{"formula": "ordered Mg₀.₅Zn₀.₅O", "sg": "Pna2₁", "case": "(100) facet, 14.1 Å film", "expt.": "Mg0.5Zn0.5O (alloy, P63mc): band gap = 4.5 eV (film)", "xc": "DFT-HSE06", "theoretical smallest direct gap [eV]": 3.580}
{"formula": "Cd3ZnS2Te2", "sg": "P3m1", "case": "(11-20) surface, 6.4 Å film", "xc": "DFT-r2SCAN", "theoretical smallest direct gap [eV]": 2.204}
{"formula": "BaYNO", "sg": "Pca21", "case": "(100) surface, 10.7 Å film", "xc": "DFT-HSE06", "theoretical smallest direct gap [eV]": 1.897}
{"formula": "BaSrCdAs2", "sg": "Cmc21", "xc": "HSEsol", "theoretical smallest direct gap [eV]": 1.122, "directionally averaged hole effective mass (harmonic mean) [mₑ]": 0.281}
{"formula": "SrP₂", "sg": "P2₁/c", "expt.": "smallest direct gap = 1.5 eV (UV-vis spectroscopy)", "xc": "DFT-PBEsol", "theoretical smallest direct gap [eV]": 0.797}
{"formula": "Hg2Zn3S5", "sg": "Imm2", "case": "(010) surface, 9.9 Å film", "xc": "GAM", "theoretical smallest direct gap [eV]": 1.664}
{"formula": "InGa₄NAs₄", "sg": "Cm", "case": "(010) facet, 7.8 Å film", "xc": "vdW-DF3-opt1", "theoretical smallest direct gap [eV]": 0.990}
{"formula": "ZnP2", "sg": "Pna21", "expt.": "ZnP2 (P41212): smallest direct gap = 2.46 eV (optical spectra)", "xc": "HISS", "theoretical smallest direct gap [eV]": 2.888}
{"formula": "Sr₄PbSe₅", "sg": "I4/m", "case": "(100) facet, 4.9 Å film", "xc": "BEEF-vdW", "theoretical smallest direct gap [eV]": 0.971}
{"formula": "SrH₂S₂", "sg": "P-3m1", "xc": "BEEF-vdW", "theoretical smallest direct gap [eV]": 3.764}
{"formula": "Si₃Ge₂Sn", "sg": "I-4m2", "xc": "MS-B86bl", "theoretical smallest direct gap [eV]": 0.449}
{"formula": "ordered Mg₀.₂₅Hg₀.₇₅S₀.₇₅Se₀.₂₅", "sg": "R3m", "case": "(11-20) facet, 10.4 Å film", "xc": "DFT-HSE06", "theoretical smallest direct gap [eV]": 1.620}
{"formula": "MgCu₂Se₂", "sg": "R-3m", "case": "(11-20) facet, 7.8 Å film", "xc": "PBEsol+D3", "theoretical smallest direct gap [eV]": 0.880}
{"formula": "alpha-MgCl2", "sg": "R-3m", "expt.": "band gap = 9.2 eV", "xc": "PBEsol+D3", "theoretical smallest direct gap [eV]": 5.431}
{"formula": "BC8 Si", "case": "(110) facet, 9.3 Å film, hydrogen-capped", "expt.": "bulk Si (Ia-3): band gap = 0.03 eV (far-infrared transmission)", "xc": "DFT-HSE06", "theoretical smallest direct gap [eV]": 0.986}
{"formula": "TiSe₂", "sg": "Fd-3m", "case": "(001) facet, 5.0 Å film", "expt.": "TiSe2 (P-3c1): band gap = 0.11 eV (film, 2 layers, 10 K, ARPES)", "xc": "DFT-PBEsol", "theoretical smallest direct gap [eV]": 0.541}
{"formula": "RbAg₃Te₂", "sg": "C2/m", "case": "(110) facet, 4.3 Å film", "xc": "DFT-HSE06", "theoretical smallest direct gap [eV]": 2.657}
{"formula": "WMo2Se4Te2", "sg": "Cm", "xc": "HSE06+D3(BJ)", "theoretical smallest direct gap [eV]": 1.787}
{"formula": "ordered Mg₀.₂₅Zn₀.₇₅O", "sg": "C2/m", "case": "(100) facet, 11.0 Å film", "expt.": "Mg0.25Zn0.75O (alloy, P63mc): band gap = 3.83 eV (film, optical absorption)", "xc": "DFT-HSE06", "theoretical smallest direct gap [eV]": 3.308}
{"formula": "ZnHfN₂", "sg": "R-3m", "xc": "DFT-HSE06", "theoretical smallest direct gap [eV]": 3.228}
{"formula": "Sr₂HfSnO₆", "sg": "I4/m", "case": "(100) facet, 8.5 Å film", "xc": "PBE0@PBE", "theoretical smallest direct gap [eV]": 4.983}
{"formula": "Cd2HgZn2Se5", "sg": "R3m", "case": "(11-20) surface, 6.3 Å film", "xc": "DFT-r2SCAN", "theoretical smallest direct gap [eV]": 1.742}
{"formula": "AuGaSe₂", "sg": "Pna2₁", "case": "(010) facet, 8.5 Å film", "xc": "DFT-PBEsol", "theoretical smallest direct gap [eV]": 1.800}
{"formula": "BaCu₂Se₂", "sg": "Pnma", "case": "(001) facet, 21.3 Å film", "expt.": "bulk BaCu2Se2 (Pnma): band gap = 1.8 eV (powder, 295 K, diffuse reflectance)", "xc": "DFT-HSE06", "theoretical smallest direct gap [eV]": 1.632}
{"formula": "NaAlP2Se6", "sg": "C2", "case": "sheet, 2 layers", "xc": "DFT (LDA)", "theoretical smallest direct gap [eV]": 2.107}
{"formula": "LaTlSeTe", "sg": "R3m", "case": "(11-20) facet, 6.7 Å film", "xc": "GW (G0W0@r²SCAN)", "theoretical smallest direct gap [eV]": 2.879}
{"formula": "LiSnBr₃", "sg": "Cmc2₁", "case": "atomically thin sheet, 2 layers", "xc": "DFT-HSE06", "theoretical smallest direct gap [eV]": 3.653}
{"formula": "NaCuZrTe₃", "sg": "Pnma", "xc": "HISS", "theoretical smallest direct gap [eV]": 0.886}
{"formula": "Li3Tl2Br5", "sg": "C2/m", "xc": "HISS", "theoretical smallest direct gap [eV]": 4.589, "directionally averaged hole effective mass (harmonic mean) [mₑ]": 0.640}
{"formula": "Al2TeSe4", "sg": "I4/m", "case": "(100) surface, 11.2 Å film", "xc": "HSEsol", "theoretical smallest direct gap [eV]": 2.039}
{"formula": "Ac2S2Te", "sg": "P-3m1", "case": "(11-20) surface, 4.8 Å film", "xc": "HISS", "theoretical smallest direct gap [eV]": 3.230}
{"formula": "BaZnSe2", "sg": "Pnma", "case": "(001) surface, 7.6 Å film", "xc": "DFT-PBEsol", "theoretical smallest direct gap [eV]": 1.690}